With r²SCAN, we obtain for Co$_{3}$Y$_{2}$Si (space group P6$_{3}$/mmc) an imaginary dielectric function ε$_{2}$ (interband only) at 3 eV of 15 and an imaginary dielectric function ε$_{2}$ (interband only) at 5 eV of 8.1. When AgCuO2 (C2/m) is measured, the bulk modulus is 118.2 GPa (high-pressure X-ray powder diffraction to 36 GPa). Calculations on AgCuO2 (space group Pmmm) with r²SCAN yield a fractional change in magnetic moment per fractional change in volume of -7.90 and a bulk modulus (K) of 109 GPa.